Computed values

| formula | space group | case | method | remark | result | observed |
|---|---|---|---|---|---|---|
| Ti4NbN4 | I4/m | - | r²SCAN | - | room-temperature resistivity 39 micro-ohm cm | - |
| trigonal indium tellurate | P321 | - | r2SCANh | without LO-TO splitting | highest-frequency Γ mode without LO–TO splitting 791 1/cm | - |
| tetragonal Ag2CuAsS4 | I-4 | - | HISS | - | calculated bandgap energy E_g from HISS 1.84 eV; calculated excess of the smallest direct bandgap over the fundamental bandgap at the HISS level 0.00 eV | - |
| orthorhombic Zr3GeC | Cmcm | - | r²SCAN | - | r2SCAN square-wire resistivity ρ (w = 8 nm, T = 300 K, any SOC correction included) 26.1 micro-ohm cm; electron transport relaxation time τ_tr at room temperature (Drude model, r2SCAN, incl. any SOC correction) 10.8 fs; phonon-limited resistivity at 77 K from the Ziman formula (r2SCAN, including any spin-orbit correction) 3.93 micro-ohm cm; Drude plasma frequency from r2SCAN, SOC-corrected where applicable 3.83 eV; temperature coefficient of the phonon-limited resistivity at room temperature (r2SCAN, with any spin-orbit correction) 0.388 % per K; resistivity along the most resistive direction divided by that along the least resistive (r²SCAN, any spin-orbit correction included) 2.75 | - |
| monoclinic Mn5O8 | C2/m | - | r2SCAN+U | - | shear modulus G 60 GPa; Young modulus 161 GPa | - |
| Gd2MoO6 | C2/c | - | Boltzmann equation in r2SCAN+U | - | coherence fraction κ_C/κ_L at room temperature (r2SCAN+U, BTE) 19.62 %; average frequency-normalised phonon broadening at room temperature from r2SCAN+U Boltzmann transport calculations 2.44 % | - |
| pseudobrookite-type ferrous dititanate | - | - | r2SCAN+U | without LO-TO splitting | highest-frequency Γ mode without LO–TO splitting 764 1/cm | - |
| RbIrS2 | R-3m | - | r2SCAN+rVV10 | - | formation energy -0.9 eV/atom | - |
| ZnCoFe4O8 | F-43m | - | r2SCAN+U | - | maximum local magnetic moment 4.01 μ_B; saturation magnetic polarisation J_s 1.31 T; energy of the lowest non-ferromagnetic order relative to the ferromagnetic state -57 meV per magnetic atom | Co0.5Zn0.5Fe2O4 (alloy, Fd-3m): saturation moment per atom 0.8286 μB (nanostructure, 4 K, VSM to 10 T) |
| orthorhombic MgZn3O4 (120) surface | Pmn21 | - | r²SCAN | - | surface formation energy 1.2 J m⁻² | - |
| Sr3Ta2O7 | I4/mmm | - | r²SCAN | - | magnetization M 0.0 μB per atom | - |
| tetragonal MgHgS2 | P-4m2 | - | AMSET without the carriers' screening of phonons (r2SCAN's bands fitted to HSE06's, with spin-orbit coupling) | - | Fröhlich scattering fraction for electrons in the impurity-free crystal at 600 K 97 %; thermoelectric power factor (PF) anisotropy ratio, best/worst axis, with electron doping optimised for the best axis (AMSET, T = 600 K) 1.1; AMSET power factor at 600 K and optimal electron doping along the most favourable axis 2.5 μW/(cm K²); AMSET n-type conductivity at 600 K for n = 10¹⁹ cm⁻³ 59 S/cm; electron mobility at n = 10¹⁹ cm⁻³ and 600 K (AMSET) 37 cm² V⁻¹ s⁻¹ | - |
| chalcopyrite ZnSiSb2 | - | - | strained cells' levels (r2SCAN, without spin-orbit coupling) | - | conduction-band deformation potential 3.3 eV | - |
| rhombohedral VFe6Ge | R-3m | - | r2SCAN, with independent particles | - | film extinction coefficient at 248 nm 2.47; real part of the film's complex refractive index at 248 nm 1.50 | - |
| orthorhombic Cd2SiO5 | Imm2 | - | r²SCAN | - | magnetization M 0.0 μB per atom | - |
| tetragonal MgAl2GeN4 | I-42m | - | HSE | - | calculated smallest direct gap 4.73 eV; calculated band-gap energy (incl. SOC) 4.73 eV | - |
| tetragonal pentamolybdenum trisilicide | - | - | r²SCAN | - | shear modulus G 131 GPa; Young modulus 337 GPa | shear modulus 126 GPa (single crystal, average of single-crystal elastic constants), Young's modulus 323 GPa |
| hexagonal TbCd3 | P63/mmc | - | r²SCAN | - | intrinsic London penetration depth from r²SCAN, with any correction for spin-orbit coupling 54 nm; clean-limit coherence length (r2SCAN, with any SOC correction) 2878 nm; product λ⟨ω²⟩ of EPC constant and mean square phonon frequency in r2SCAN, with any SOC correction 42 meV²; ω_log 8.0 meV | - |
| scheelite-type barium molybdate(VI) | - | - | B3LYP | - | static k value 10 | static permittivity 9.3 (ceramic, microwave frequency) |
| rhombohedral Mg3MoO6 | R-3 | wavelength: 850, thickness: 1000, diameter: 20, bias: 1, gap: HSE06, bands: hse06 | a photodiode's simulation (drift-diffusion, with HSE06's gap and carriers and r2SCAN's spectrum) | for evenly absorbed light, since the calculation absorbs none | photocurrent density at saturation 515.5 A/cm² | - |
| HfV2O7 | Pa-3 | - | r2SCAN+U | - | K_0 78 GPa | - |
| AgZn2InPo4 | I-42m | - | r²SCAN | - | formation energy -0.2 eV/atom | - |
| tetragonal tristrontium aluminate | I4/mmm | - | ensemble Monte Carlo (on r2SCAN's valleys corrected by HSE06) | - | electron drift mobility in the field direction from Monte Carlo simulation 63 cm² V⁻¹ s⁻¹; average electron energy at 20 kV/cm 0.042 eV; transient electron drift velocity averaged over the initial 50 nm at 20 kV/cm 0.11 10⁷ cm/s; electron drift velocity at 20 kV/cm 0.119 10⁷ cm/s | - |
| hexagonal Ti6GeC4As | P-6m2 | - | r²SCAN | - | density ρ 5.46 g/cm3; formation energy ΔE_cp relative to the most competing phases 2 meV atom⁻¹; cohesive energy 6.42 eV/atom; N(E_F) 0.36 per eV per atom | - |